Within HISS, ordered Ba0.5Sr0.5TeO3 (R-3, No. 148) is found to have an average volume per atom of 19.3 Å³/atom. Sc2NS (R-3m, No. 166) was studied in SevenNet-l3i5 (machine-learned potential), where its average volume per atom equals 14.3 Å³/atom. Within HSE, the La-Y-Cu-Ga compound LaYCu2Ga6 (Amm2, No. 38) is found to have an average volume per atom of 18.6 Å³/atom. Within PBE0, Mg2KGaS4 (magnesium potassium gallium sulfide) (I-42m, No. 121) is found to have an average volume per atom of 23.4 Å³/atom. Within GGA-PBEsol, SnCd2SSe2 (P3m1, No. 156) is found to have an average volume per atom of 22.7 Å³/atom. ordered Al0.25Ga0.75As0.25Sb0.75 (Pmm2, No. 25) was studied in PET-OMAD-S (machine-learned potential), where its average volume per atom equals 27.0 Å³/atom. ordered In0.75Ga0.25Se0.5S0.5 (R3m, No. 160) was studied in PET-OMat-S+D3(BJ) (machine-learned potential), where its average volume per atom equals 26.4 Å³/atom. Sc2MnNbO7 (scandium manganese niobium oxide) (Cm, No. 8) was studied in HSE, where its average volume per atom equals 13.5 Å³/atom. Within GGA-PBEsol, Sc3Rh3FeCo2Cd3 (Imm2, No. 44) is found to have an average volume per atom of 15.4 Å³/atom. Within LDA, MgScIrPt (F-43m) is found to have an average volume per atom of 15.3 Å³/atom. Within PET-OMAD-S (machine-learned potential), ordered SrMgSi0.5Ge0.5 (Pmc21, No. 26) is found to have an average volume per atom of 24.9 Å³/atom. Within r²SCAN, ordered Sc0.25In0.25Ga0.5N (P3m1, No. 156) is found to have an average volume per atom of 13.2 Å³/atom. MgTi2Pt2 (Immm) was studied in r²SCAN, where its average volume per atom equals 16.9 Å³/atom. Lu (P63/mmc) (+3% biaxial strain in the (11-20) plane) was studied in rev-vdW-DF2, where its average volume per atom equals 28.9 Å³/atom. Experiment gives unstrained Lu (P63/mmc) a volume of 29.69 Å³/atom (diffraction). Within OFR2, B8 AlP (2 GPa) is found to have an average volume per atom of 15.7 Å³/atom. Within GGA-PBEsol, BaTiMnAs2O (Pmmm, No. 47) is found to have an average volume per atom of 18.6 Å³/atom. Within r²SCAN, NaAlSi (sodium aluminum silicide) (P63/mmc, No. 194) is found to have an average volume per atom of 23.3 Å³/atom. As measured, NaAlSi (P4/nmm) has a volume of 21.03 Å³/atom (diffraction). Within PET-OMat-S (machine-learned potential), Ag2InBSe4 (I-4, No. 82) is found to have an average volume per atom of 24.1 Å³/atom. Within r²SCAN, H2MgO2 (Cm, No. 8) is found to have an average volume per atom of 7.7 Å³/atom. Experimentally, H2MgO2 (P-3m1) has a volume of 8.15 Å³/atom (diffraction). GaAl3As2BiSb (Cm) was studied in vdW-DF2, where its average volume per atom equals 29.5 Å³/atom. Within LDA, ZrS3 (zirconium sulfide) (P21/m, No. 11) is found to have an average volume per atom of 19.5 Å³/atom. Ga4NP2As (Pmm2, No. 25) was studied in GFN1-xTB (tight binding), where its average volume per atom equals 20.2 Å³/atom. AgGaGeSe4 (I-4) (-1.2% uniaxial strain along [100]) was studied in HSE, where its average volume per atom equals 25.7 Å³/atom. Sc3NiGa3Si2 (scandium nickel gallium silicide) (P-62m, No. 189) was studied in r2SCAN-L, where its average volume per atom equals 16.2 Å³/atom.